First-principles data

half-Heusler TiNiSn in F-43m by GW (G₀W₀@PBE) -> calculated direct band gap 1.672 eV
HgZnSn2Sb4 in I-4, +4.5% shear strain between [110] and [001] by HSE06 (remark: doubtful: the k-points may have missed a band edge, or a crossing of bands) -> calculated direct band gap 0.185 eV
IrSbTe in Pmn21 by MACE-MPA-0 (machine-learned potential) -> largest normal-mode wavenumber at the simulation cell's Brillouin-zone center 203.9 cm-1
Cd3BeS2Se2 in R3m by HSE06 -> calculated density 4.880 g/cc, average distance from each atom to its closest neighbor 2.405 Å, a 4.069 Å, lattice parameter c 40.46 Å, average distance from the Be site to its 4 nearest neighbors 2.342 Å
YAgSeS in P3m1, 1 + 1 superlattice by TASK -> hole effective mass (harmonic mean over directions) 0.508 m0
LaAuAs in I4_1md by HSE06 -> calculated bandgap 0.00 eV
Hf2PtS6 in P-3m1, under uniaxial strain of -1% in the [11-20] direction by rVV10 -> strain-induced change in total energy 0.941 meV/atom, σ (uniaxial, tension positive) -1.392 GPa
MgHgZn2Se4 in P-4m2, -3% (001) biaxial strain by PBEsol+D3(BJ) -> average volume per atom 23.6 Å³ per atom
HfPtNiZn in F-43m, +2% (111) biaxial strain by MS-B86bl -> average volume per atom 15.3 Å³ per atom
Ga4TeS3Se2 in Cm by r2SCAN -> hole effective mass (harmonic mean over directions) 0.528 m0, largest normal-mode wavenumber at the simulation cell's Brillouin-zone center 371.2 cm-1
PdCoO2 delafossite, at 5 GPa by HISS -> calculated bandgap 0.00 eV; vs expt.: PdCoO2 (R-3m) at ambient pressure: band gap = 0 eV (a metal, no gap)
Nb3MoCN2 in Immm by optB86b-vdW -> DOS within ~0.2 eV of E_F 0.403 states/eV per atom
Hg2SiGeSe2 in Pc by vdW-DF2 (remark: doubtful: it relaxed to a cell whose proportions differ from the given one's by over 8%) -> average volume per atom 33.0 Å³ per atom
MoVSi in P4/nmm by PBEsol -> DOS within ~0.2 eV of E_F 0.667 states/eV per atom, isotropically averaged Drude plasma energy 3.705 eV, intraband plasma frequency ω_p (E ∥ ab) 4.190 eV, intraband plasma energy for polarisation parallel to the c axis 2.464 eV, direction-averaged ρλ 13.31 10⁻¹⁶ Ω m², ρ_0λ within the basal plane 10.59 10⁻¹⁶ Ω m²
Ti3Se in R-3c by HSE06 -> calculated bandgap 0.00 eV
BaAu2Ga2 in I4/mmm, under uniaxial strain of +0.75% in the [001] direction by PBEsol -> DOS within ~0.2 eV of E_F 0.571 states/eV per atom, strain-induced change in total energy 0.181 meV/atom, σ (uniaxial, tension positive) 0.305 GPa
LaBiAl2O6 in Imm2, under uniaxial strain of +1.5% in the [100] direction by PBEsol -> strain-induced change in total energy 2.284 meV/atom, σ (uniaxial, tension positive) 4.467 GPa
CaRu2Sb2 in I4/mmm by PBEsol -> intrinsic resistivity at 300 K 24.4 uOhm cm
cubic perovskite SrSiO3, at 5 GPa by PBEsol+D3 -> average volume per atom 9.5 Å³ per atom; vs expt.: SrSiO3 (C2/c) at ambient pressure: volume = 14.92 Å³/atom (293 K, diffraction)
PdRuF6 in R-3, +0.5% (0001) biaxial strain by PBEsol (remark: doubtful: a missing or small moment may come from starting with too little spin, or none) -> spin polarization around the Fermi energy 14.91 %
TiTaNb in I4mm by PET-OMat-S (machine-learned potential) -> frequency of the lowest Γ-point optical mode (negative values denote imaginary frequencies) 137.6 cm-1
In2Ga5AlAs8 in P3m1 by PBEsol -> incompressibility 64 GPa
HfZr4Au in P4/mmm by PBEsol -> incompressibility 112 GPa
Sn3Si7 in I-4m2, -0.5% (001) biaxial strain by SevenNet-0 (machine-learned potential) (remark: without LO-TO splitting) -> ω_max(Γ) 429 cm-1
ScGa2AlN4 in I-4 by PBEsol -> incompressibility 178 GPa
Cs3Au3P2 in R-3m by r2SCAN -> hole effective mass (harmonic mean over directions) 0.683 m0
TaTe4 in P4/mcc by r2SCAN (remark: without LO-TO splitting) -> ω_max(Γ) 177 cm-1
InB2AlN4 in I-4 by r2SCAN -> average volume per atom 8.8 Å³ per atom
Mg5Zn2O7 in I4/mmm by PBEsol -> average volume per atom 9.5 Å³ per atom
SrCa5Ge2O2 in I4/mmm by r2SCAN -> formation energy from the elements -1.70 eV/atom
In3PAsSb in Cm by PBEsol -> VRH shear modulus G 24.61 GPa, Hill-averaged Young's modulus 63.88 GPa, isotropic Poisson ratio (VRH) 0.298, H_V (empirical estimate) 3.716 GPa, longitudinal sound velocity v_l (polycrystalline) 3.977 km/s, polycrystalline shear wave velocity 2.133 km/s
Al6WO12 in R-3 by HISS (remark: doubtful) -> m_e* 6.13 m0